Calculated properties

formula  symmetry  system  lab value  theory  remark  result
CoNiSi<sub>2</sub>(110)  Pmm2  slab thickness = 4.4 Å  -  DFT (PBE)  -  mean nearest-neighbor separation 2.305 Å; film thickness (nucleus to nucleus) 2.337 Å; shortest interatomic contact 2.264 Å
Sn<sub>2</sub>GeSe<sub>6</sub>  P-31m  -  -  r2SCAN+rVV10  -  formation energy -0.35 eV per atom
Zn4SSe2Te  P3m1  -  -  PBE0@PBE  -  calculated bandgap 1.90 eV
ScAlO<sub>3</sub>  R3c  -  ScAlO3 (Pnma): volume 9.30 Å³/atom (293 K, diffraction)  rigid-ion Morse (force field)  -  volume 10.0 Å3/atom
ordered Mg<sub>0.8</sub>Cd<sub>0.2</sub>S(100)  I-4m2  slab thickness = 4.0 Å  -  PW91  doubtful: it includes the strain energy of another functional's geometry  surface energy γ 0.52 J m-2
Pb<sub>6</sub>S<sub>3</sub>SeTe<sub>2</sub>(100)  C2/m  slab thickness = 19.8 Å  -  DFT (PBE)  -  surface energy γ 0.31 J m-2
ZrVS4  P-6m2  As substituting for S (next to 3 Zr), under +1% of biaxial strain in the (0001) plane, 1 in 16  -  r2SCAN meta-GGA  -  density of states within about 0.4 eV of the Fermi energy 0.410 states/eV per atom; spin polarization P close to the Fermi level 9.80 %; total magnetization of the cell 4.762 μ_B; maximum atom-resolved spin moment 1.101 μ_B
BeZrB(11-20)  P-6m2  slab thickness = 8.5 Å  -  r2SCAN meta-GGA  -  density of states within about 0.2 eV of the Fermi energy 0.435 states/eV per atom
In3AlP2As2  R3m  Ge substituting for P (next to 1 Al and 3 In), 25% Ge  -  rVV10  doubtful  total magnetization of the cell 0.002 μ_B; maximum atom-resolved spin moment 0.001 μ_B
AlBAs<sub>2</sub>(11-20)  R3m  slab thickness = 12.8 Å  -  DFT-LDA  -  mean nearest-neighbor separation 2.138 Å; film thickness (nucleus to nucleus) 11.97 Å; shortest interatomic contact 2.032 Å
ordered In<sub>0.125</sub>Ga<sub>0.875</sub>Se  P3m1  -  -  PBE+D3(BJ)  -  a-axis lattice constant 3.808 Å; unit cell dimension c 32.00 Å
pyrite-type ZnSe2  Pa-3  S substituting for Se, 1 in 16  -  DFT (PBEsol)  -  a-axis lattice constant 6.217 Å; mean distance between the dopant and its 4 nearest neighbours 2.478 Å; per-atom volume change ΔV/V<sub>0</sub> -0.971 %